Crystal, Symmetry, Case, Theory, Remark, Volume [A^3/atom], lab value
In2Al2N3Sb, "C2, no. 5", -, PET-OMAD-S (machine-learned potential), -, 16.2, -
AgZn2AlO4, "I-42m, no. 121", -, r2SCAN+rVV10, -, 12.0, -
RuGa2, "Fddd, no. 70", -, LDA, -, 13.6, -
MgCoB, "P4/nmm, no. 129", -, PET-OMat-S (machine-learned potential), -, 11.7, -
HfV2B6, "P6/mmm, no. 191", -, OFR2, -, 8.5, -
Sr3PbS4, Pmmm, -, PET-MAD-S 1.6 (machine-learned potential), -, 27.5, -
Ta2TiVSi4, Pmm2, -, HISS, doubtful: it relaxed to a cell whose proportions differ from the given one's by over 8%, 14.6, -
ordered In0.2Ga0.8P0.6As0.4, "R3m, no. 160", uniaxial strain ε = +1% along [11-20], r2SCAN+rVV10, -, 22.2, -
Ta2NbRu, P4/mmm, -, PBEsol, -, 16.3, -
ordered In0.5Ga0.5BN2, "I-42m, no. 121", pressurized to 3 GPa, r²SCAN, -, 9.1, -
Y3ScAg6, "Amm2, no. 38", -, PET-MAD-S 1.6 (machine-learned potential), -, 21.6, -
ordered In0.5Al0.5O, "Cm, no. 8", -, r2SCAN+rVV10, -, 16.3, -
SrHgSn, "P6_3mc, no. 186", -, PBEsol, -, 27.9, -
ZrSHCl, "R3m, no. 160", -, HSE06+D3(BJ), -, 16.1, -
WC-type HfS, "P-6m2, no. 187", -1.2% (11-20) biaxial strain, mBEEF, -, 16.5, -
Pd3Cd, Pm-3m, -, vdW-DF3-opt1, -, 15.6, -
Sr2MgCrO6, "I4/m, no. 87", -, r²SCAN, -, 11.5, -
Ta2NbC2Si, I4mm, -, r2SCAN+SOC, -, 14.0, -
CdS, "R3m, no. 160", -, Stillinger-Weber (force field), -, 24.8, CdS (F-43m): volume = 24.81 Å³/atom (diffraction)
ordered Cd1.5Zn0.5Au, "P4/mmm, no. 123", -, BLYP, doubtful: it relaxed to a cell whose proportions differ from the given one's by over 8%, 22.2, -
Ti3Mo5, "C2, no. 5", -, PBEsol, -, 15.3, -
AgInCl4, "I-4, no. 82", pressurized to 3 GPa, r²SCAN, -, 25.2, -
SrCu2Te2, "I4/mmm, no. 139", uniaxial strain ε = -2.4% along [100], r²SCAN, -, 24.1, -
Cs3Rb2CuSb2, "R-3m, no. 166", -, rev-vdW-DF2, -, 42.5, -